| formula | symmetry | theory | remark | result | experiment |
|---|---|---|---|---|---|
| monoclinic barium bismuthate | C2/m | r2SCAN meta-GGA | without LO-TO splitting | highest-frequency Γ mode without LO–TO splitting 516 cm^-1 | highest zone-centre phonon 570 cm⁻¹ (monoclinic distorted perovskite, Raman scattering) |
| hexagonal TaH2 (tantalum dihydride) | P6_3mc | r2SCAN meta-GGA | - | theoretical density 13.19 g/cm³; E_hull (compound itself excluded from the hull) 11 meV atom⁻¹; energy of cohesion 4.33 eV per atom; total DOS at the Fermi energy 0.21 per eV per atom | - |
| tetragonal RhTaO4 | P-42_1m | r2SCAN+rVV10 | - | static dielectric constant 23.3 | - |
| hydrophilite (calcium chloride) | - | HSE06 hybrid DFT | - | theoretical smallest valence-to-conduction band separation at the same k-point 7.03 eV | band gap 10.5 eV (single crystal, XPS and quantum yield) |
| triclinic Li2SeO4·H2O | P1 | r2SCAN meta-GGA | - | theoretical density 2.62 g/cm³; energy of cohesion 3.85 eV per atom | Li2SeO4(H2O) (monoclinic, P21): density 2.56 g/cm³ |
| monoclinic Li3TlCl6 | C2/m | r2SCAN meta-GGA | without LO-TO splitting | highest-frequency Γ mode without LO–TO splitting 325 cm^-1 | - |
| hexagonal Zr6CoSb2 | P-62m | r2SCAN meta-GGA | - | ħω_p (r²SCAN) 3.21 eV; ρ(300 K) for 8 nm × 8 nm wire from r2SCAN 30.7 μΩ·cm; Ziman resistivity ρ_e-ph at T = 77 K (r²SCAN) 9.84 μΩ·cm; phonon-limited temperature coefficient of resistivity α (r2SCAN, 300 K) 0.36 % per K; τ_Drude (300 K, r2SCAN) 8.3 fs; resistivity anisotropy ρ_max/ρ_min (r2SCAN) 5.05 | - |
| Ba7Be2O6Te3 | R-3m | r2SCAN meta-GGA | - | theoretical Kane energy parameter of the lowest vertical band-to-band transition 0.61 eV | - |
| AgMo6Se2S6 | R-3 | r2SCAN meta-GGA | - | volume 18.8 Å3/atom | - |
| Na5Ca2Al(PO4)4 | Cc | r2SCAN meta-GGA | - | heat of formation -2.74 eV per atom | - |
| delafossite silver aluminate | R-3m | a calculation of effective masses (r2SCAN on HSE06's structure, without spin-orbit coupling) | - | averaged hole mass from the r2SCAN meta-GGA 1.37 m_0; DOS effective mass of electrons m_de 0.65 m_0; minimum directional electron effective mass 0.27 m_0; heaviest principal electron mass 1.05 m_0; splitting between the lowest and next conduction bands at the conduction band minimum 4.94 eV; hole density-of-states effective mass 9.58 m_0 | - |
| KYGeS4 | P21 | r2SCAN meta-GGA | - | theoretical smallest valence-to-conduction band separation at the same k-point 2.90 eV | band gap 3.15 eV |
| orthorhombic Na4Ag2Se3 | Immm | HSE06 hybrid DFT | - | volume 27.1 Å3/atom | - |
| GeSb2O5 | C2/c | a learned potential, harmonic, on a structure that the potential relaxed and DFT didn't | - | lowest Γ-point optical phonon frequency from a machine-learned potential (negative if imaginary) 26 cm^-1; highest zone-centre mode wavenumber from an ML force field neglecting LO/TO splitting 905 cm^-1; MLIP-predicted frequency of the softest cell-doubling mode (negative for an unstable mode) 16 cm^-1; highest phonon frequency from a machine-learned interatomic potential 910 cm^-1 | - |
| tetragonal Li3AgCr2O8 | P-4 | r2SCAN meta-GGA | - | volume 13.3 Å3/atom | - |
| triclinic GaGeO2(PO4) | P1 | r2SCAN+rVV10 | - | volume 12.8 Å3/atom | - |